Longitudinal speed of sound: theory against experiment

Ni2SiO4 (Pnma)
- calculated, r2SCAN+U: 7.42 km/s
- measured: 7.445 km/s (olivine, single crystal, 298 K, Hill average of single-crystal constants, Brillouin scattering)
- measured: 7.2 km/s (olivine structure, polycrystal, bulk density 4.798 g/cm3)

orthorhombic Mo2C
- calculated, r2SCAN meta-GGA: 7.54 km/s
- measured: 6.906 km/s (polycrystal, ultrasonic pulse-echo)

SmAlO3 (Pnma)
- calculated, r2SCAN meta-GGA: 7.14 km/s
- measured: 6.74 km/s (perovskite structure, polycrystal)

D022 VPd3 (I4/mmm)
- calculated, r2SCAN meta-GGA: 5.21 km/s
- measured: 5.14 km/s (by ultrasonic measurement, on a polycrystal)